Computed values

compound & symmetry & system & functional & remark & average volume per atom [Å^3/atom] & lab value \\
\hline
BaMg$_{2}$Cu$_{2}$ & #139 & - & DFT-HSE06 & - & 25 & - \\
Ti3SO5 & P31m & - & LDA+U & - & 14 & - \\
LiTiRuSb & #216 & - & DFT-r2SCAN & - & 15 & - \\
Ti3Mo2Cu & P4/mmm & - & DFT-HSE06 & - & 15 & - \\
SrMn2P2 & Fmmm & - & DFT-HSE06 & doubtful & 22 & - \\
Ti$_{2}$AlN & #194 & - & optB86b-vdW & - & 13 & - \\
BeS & #164 & - & rVV10 & - & 16 & - \\
Nb$_{2}$W$_{5}$ & #166 & - & PET-MAD-S 1.6 (machine-learned potential) & - & 17 & - \\
W$_{3}$Nb$_{2}$MoRu$_{3}$Ni$_{3}$ & #2 & - & DFT-HSE06 & - & 14 & - \\
CuSi & Immm & - & MACE-MPA-0 (machine-learned potential) & - & 14 & - \\
L12 Mn3Ge & Pm-3m & -2% biaxial strain in the (001) plane & mBEEF & - & 12 & - \\
Zr$_{5}$Al$_{2}$ & #12 & at 6 GPa & DFT-PBEsol & - & 19 & - \\
Bi$_{2}$S$_{3}$ & #167 & [0001] axis strained uniaxially by +0.8% & SevenNet-0 (machine-learned potential) & - & 28 & unstrained Bi2S3 (Pnma): volume 25.36 Å³/atom (diffraction) \\
MgZn3Se3Te & Amm2 & -1.5% biaxial strain in the (001) plane & GAM & - & 27 & - \\
MgTiF6 & Fm-3m & - & DFT-HSE06 & - & 14 & - \\
MgCu$_{2}$SiTe$_{4}$ & #121 & - & DFT-PBEsol & - & 27 & - \\